Simulation summary

crystal  symmetry  system  theory  remark  result  measured
MgLaNi2Al2  P-3m1  -  DFT-PBEsol  -  volume 18 Å³/atom  -
TaAu2  Immm  -  optB88-vdW  -  volume 17 Å³/atom  -
SbNS2Cl6  Immm  at 2 GPa  DD-RSH-CAM  -  calculated band gap 3.5 eV  -
Sc2GaSb  Cmcm  -  r2SCAN+SOC  -  density of states within about 0.2 eV of the Fermi level 0.425 states/eV per atom  -
LaCuGe  P-6m2  -  hybrid DFT (HSE06)  -  calculated band gap 0.0 eV  -
MnFeIn  Pnma  -  DFT-PBEsol  -  density of states within about 0.4 eV of the Fermi level 0.677 states/eV per atom; spin polarisation near the Fermi level -31.65 %; largest spin moment on one atom 3.171 μB  -
Cu4Hg2SnGeS8  Amm2  -  DFT-PBEsol  -  volume 20 Å³/atom  -
Co8PtIr  P3m1  -  DFT (r2SCAN)  -  net moment 1.5 μB/atom  -
K3Ag3SbAs  R3m  under 3 GPa pressure  GW (G0W0 from HSE06)  -  calculated smallest direct gap 1.698 eV; median energy of the optical transitions 3.706 eV  -
Ta2TiSi2C5  P3m1  -  DFT (LDA)  -  density of states within about 0.2 eV of the Fermi level 0.342 states/eV per atom  -
Hf6VSb2  P-62m  at 3 GPa  DFT (r2SCAN)  -  lattice constant a 7.619 Å; lattice constant c 3.674 Å; density 12.28 g/cm³; mean distance to the nearest neighbour 2.806 Å; shortest distance from Hf to its first shell of neighbours 2.608 Å; longest distance from Hf to its first shell of neighbours 3.674 Å  -
ScHf3C2S2  P3m1  -  MACE-MPA-0 (machine-learned potential)  -  lowest optical phonon at the zone centre (negative if imaginary) 64.11 cm⁻¹  -
NaScTe2  R-3m  -  hybrid DFT (HSE06)  -  lowest optical phonon at the zone centre (negative if imaginary) 91.98 cm⁻¹  -
Cd2Sn3ZnO6  P4mm  -  rVV10  -  energy of formation -1.2 eV/atom  -
ScIrCoGe  F-43m  same cell size and shape as ScIrCoSn  PBEsol+SOC  -  density of states within about 0.2 eV of the Fermi level 0.382 states/eV per atom; largest spin moment on one atom 1.073 μB; largest orbital moment on one atom, in size 0.017 μB  -
copper(I) oxide (Cu2O)  Fd-3m  -  DFT (r2SCAN)  -  calculated smallest direct gap 1.276 eV  Cu2O (Pn-3m): band gap = 2.1 eV (direct)
SrPd2SnP  I4mm  -1.2% biaxial strain in the (001) plane  DFT-PBEsol  -  volume 20 Å³/atom  -
C6H8Cl6Cu2N4  P-1  -1.6% biaxial strain in the (001) plane  rVV10  not the ground state  volume 13 Å³/atom  unstrained C6H8Cl6Cu2N4 (P-1): volume = 13.16 Å³/atom (293 K, diffraction)
Ti3Cr2C2N3  R3m  -  MACE-MPA-0 (machine-learned potential)  -  volume 9 Å³/atom  -
HfZrS2Se2  Cm  -  HSE12s  -  calculated smallest direct gap 1.361 eV  -
MnFeCoNi  Pmmm  -  WC  -  net moment 0.0 μB/atom  MnFeCoNi (fcc, Fm-3m): saturation moment per atom = 0.19 μB (as-cast, not at 0 K)
Ti4Pd  I4/mmm  -  vdW-DF2  doubtful: it includes the strain energy of another functional's geometry  energy of formation -0.2 eV/atom  -
Lu2Si2S7  C2/m  -  SevenNet-0 (machine-learned potential)  -  volume 24 Å³/atom  -
Hf2Ni4ZnGa  P-3m1  ε_[1-100] = +1.6%, uniaxial  DFT (r2SCAN)  -  reflectance at 589 nm 47.02 %; refractive index at 589 nm 2.621; extinction coefficient at 589 nm 2.584; refractive index at 193 nm 1.390; extinction coefficient at 193 nm 2.210  -
TaPt6Pb  Amm2  +0.5% (100) biaxial strain  DFT (r2SCAN)  -  density of states within about 0.4 eV of the Fermi level 0.494 states/eV per atom; energy relative to the unstrained cell 0.542 meV/atom; mean in-plane stress, positive in tension 1.078 GPa  -
Pt6CdAl  P4/mmm  -  PET-OMat-S (machine-learned potential)  -  lowest optical phonon at the zone centre (negative if imaginary) 65.28 cm⁻¹  -
Fe6Co2Pt3Ni  Amm2  -  DFT-PBEsol  -  longest distance from Fe to its first shell of neighbours 2.850 Å  -
Ga5N4Sb  R3m  -0.5% (0001) biaxial strain  r2SCAN+rVV10  -  density of states within about 0.2 eV of the Fermi level 0.124 states/eV per atom; energy relative to the unstrained cell 0.842 meV/atom; mean in-plane stress, positive in tension -1.740 GPa  -
SnZnTe2  P3m1  -  PET-MAD-S 1.6+D3(BJ) (machine-learned potential)  -  volume 33 Å³/atom  -
C3H9ClSi  P21/m  under 4 GPa pressure  rVV10  -  volume 9 Å³/atom  -
Mg4Sn3GeN8  P1  -  DFT-PBEsol  -  volume 13 Å³/atom  -
Lu3Co2Zn  P4/mmm  -  DFT-PBEsol  -  net moment 0.1 μB/atom  -